- antiperovskite Ba3SnO (Pm-3m): AM05 cell volume per atom 31.7 A^3/atom [measured: volume 32.34 Å³/atom (diffraction)]
- hexagonal Ta₄GaC₂P (P6̄m2): MACE-MPA-0 (machine-learned potential) C44 156.1 GPa, νH 0.266, isotropic aggregate VP 5.556 km s⁻¹, aggregate shear-wave velocity VS 3.137 km s⁻¹, Debye temperature derived from elastic moduli 433.1 K
- rhombohedral Au₂LiZn₄ (R3̄m): PET-MAD-S 1.6 (machine-learned potential) ΔHf -0.29 eV atom⁻¹
- MnPt2 (Immm): PBEsol (remark: not the ground state) lowest zone-centre optic mode frequency (negative when imaginary) 96.75 1/cm
- NiAs-type ScTe (P6₃/mmc), uniaxial strain ε = -1.5% along [112̄0]: r2SCAN+SOC calculated electronic band gap 0.00 eV
- orthorhombic HfZrNi₄B₄ (Cmmm): PET-MAD-S 1.6 (machine-learned potential) lowest zone-centre optic mode frequency (negative when imaginary) 137.2 1/cm
- CuMoO4-III (P-1): r2SCAN (remark: not the ground state; doubtful: two programs disagree under PBEsol) magnetic moment 0.17 μB per atom
- alarsite (AlAsO₄): HSE06+BSE binding energy Eb of the lowest-energy direct exciton 1.703 eV, E_opt (first bright exciton) 5.122 eV, n at 589 nm including e–h interaction 1.660 [measured: refractive index 1.596 (trigonal, at 589.6 nm)]
- Pb4CdSTe4 (R-3m), at 4 GPa: SG4 cell volume per atom 28.2 A^3/atom
- orthorhombic Zn₃Al₅ (Cmmm): PBEsol cell volume per atom 15.6 A^3/atom
- ZnTiF6 (Fm-3m): HSE06 cell volume per atom 14.7 A^3/atom
- orthorhombic WRuAg₂ (Ama2): PBEsol cell volume per atom 15.7 A^3/atom